Simulation summary

Crystal	Space group	Case	Functional	Remark	Result	lab value
Al$_3$Ga$_3$Zn	R3, no. 146	-	r2SCAN	-	average volume per atom 16.3 Å^3/atom	-
AuPt$_2$Sb$_2$Sc$_3$Si	Imm2, no. 44	-	r2SCAN	-	density 8.81 g/cc; energy above the convex hull of competing phases 22 meV/atom; energy of cohesion 5.19 eV atom⁻¹	-
As$_4$Bi$_4$O$_{11}$S	Pc, no. 7	-	r²SCAN+D4	-	density 6.99 g/cc; energy above the convex hull of competing phases 19 meV/atom	-
Al$_2$MgN$_4$Si	I$\bar{4}$2m, no. 121	-	DD-r²SCANH	-	theoretical energy gap 5.52 eV	-
Al$_{12}$Au$_{17}$	I$\bar{4}$3m, no. 217	-	PBEsol	-	magnetic moment 0.00 μB per atom	-
CuO$_4$PdPt$_2$	P2/m, no. 10	-	r²SCAN+U	-	density 10.55 g/cc; energy above the convex hull of competing phases 21 meV/atom; total density of states (TDOS) at E$_F$ 0.22 per eV per atom	-
BrIZr	Cm, no. 8	-	r2SCAN	-	K$_0$ 21 GPa	-
AlMo$_3$O$_8$	P$\bar{1}$, no. 2	wavelength: 555, thickness: 200	r2SCAN	only rough, in a semimetal	ratio of the second-largest to the largest principal plasma energy 0.91	-
rock-salt LuTe	Fm-3m	-	PBEsol	-	average volume per atom 26.3 Å^3/atom	volume = 26.48 Å³/atom (diffraction)
Ca$_3$O$_5$VYb	Cm, no. 8	temperature: 300	r²SCAN+U	-	4ph share of the scattering rate of heat-carrying phonons (r2SCAN+U, 300 K) 6 %; phonon mean free path at 50% cumulative lattice thermal conductivity at 300 K (BTE, r2SCAN+U) 196.3 nm	-
CoNi$_2$Si$_6$	Immm, no. 71	-	phonons alone in PBEsol, at 300 K	-	electron mean free path λ (300 K) 29.5 nm	-
C$_2$ReTa$_3$	P4mm, no. 99	-	r2SCAN	-	average volume per atom 13.1 Å^3/atom	-